DFT results

O₄SiZr [Cmmm, #65] by DFT-PBEsol → static dielectric constant 28 [experimental value: O4SiZr (zircon, I41/amd): static permittivity 12 (293 K)]
AlN [P6₃/mmc, #194], atoms initially in the NiAs-type arrangement by DFT-PBEsol → static dielectric constant 18 [experimental value: AlN (P63mc): static permittivity 9 (approximate)]
wurtzite TeZn [P6₃mc, #186], +3% (0001) biaxial strain by DFT-PBEsol (remark: doubtful) → static dielectric constant 12 [experimental value: unstrained TeZn (zincblende, F-43m): static permittivity 10.4]
2H-CuAlO2 [P63/mmc], +1.2% biaxial strain in the (0001) plane by PBEsol+D3(BJ) → static dielectric constant 10 [experimental value: unstrained CuAlO2 (R-3m): static permittivity 9.3 (single crystal, in the basal plane, infrared reflectance and fringe fit)]
layered LiNbO₂ by DFT-PBE → static dielectric constant 16
AgCl₆Cs₂Sb double perovskite [Fm3̄m, #225], +1% (110) biaxial strain by DFT-PBEsol → static dielectric constant 13
strontiofluorite (F₂Sr), +1% (110) biaxial strain by DFT-PBEsol → static dielectric constant 8 [experimental value: unstrained F2Sr (Fm-3m): static permittivity 6.5 (300 K, 500 Hz to 100 GHz)]
Al₅BP₆ [Cm, #8], in the Ga₅BP₆ lattice by DFT-PBEsol → static dielectric constant 11
CdMgS₂ [P3m1, #156], +1% [11̄00] uniaxial strain, lateral dimensions fixed by DFT-PBE → static dielectric constant 8
Al₂As₃Ga [Imm2, #44], 4.5 GPa by DFT-PBEsol → static dielectric constant 12
rutile-type O₂Zr [P4₂/mnm, #136], -2.4% (100) biaxial strain by DFT-PBE → static dielectric constant 36 [experimental value: unstrained O2Zr (phase not stated): static permittivity 25 (approximate value)]
rock-salt BaSe, +0.75% (001) biaxial strain by DFT-PBEsol → static dielectric constant 14 [experimental value: unstrained BaSe (Fm-3m): static permittivity 10.7]
MgO₄Zn₃ [Pmm2, #25], -0.75% (001) biaxial strain by DFT-PBE (remark: doubtful) → static dielectric constant 9
BrHgPSr [Pmm2, #25], uniaxial strain ε = +2% along [010] by PBE+D3(BJ) (remark: doubtful) → static dielectric constant 13
Ga₂NbO₈Sb [Cm, #8] by DFT-r2SCAN → static dielectric constant 14
NbAsO5 [P4/nmm] by DFT-PBEsol → static dielectric constant 15
K2PdC2 [P-3m1] by DFT-PBEsol → static dielectric constant 11
AlLaO₃ [Imma, #74], +1.12% [100]/[010] shear strain by DFT-PBEsol → static dielectric constant 26 [experimental value: unstrained AlLaO3 (perovskite, R-3c): static permittivity 24 (300 K, length-dependent impedance measurement)]
AsClCuP [P3m1, #156] by PBE+D3(BJ) (remark: doubtful) → static dielectric constant 25
Cd₃Te₄Zn [P4̄3m, #215] by DFT-PBE (remark: doubtful) → static dielectric constant 13
CsKMgSe₂ [P4̄m2, #115] by DFT-PBEsol → static dielectric constant 9
sulvanite-type Cu₃Se₄Ta by DFT-r2SCAN → static dielectric constant 7
AlInN₂ [P3m1, #156], +1.5% (0001) biaxial strain by r²SCAN+D3(BJ) → static dielectric constant 10
BiLiO₃ [R3̄, #148] by DFT-PBE (remark: doubtful) → static dielectric constant 15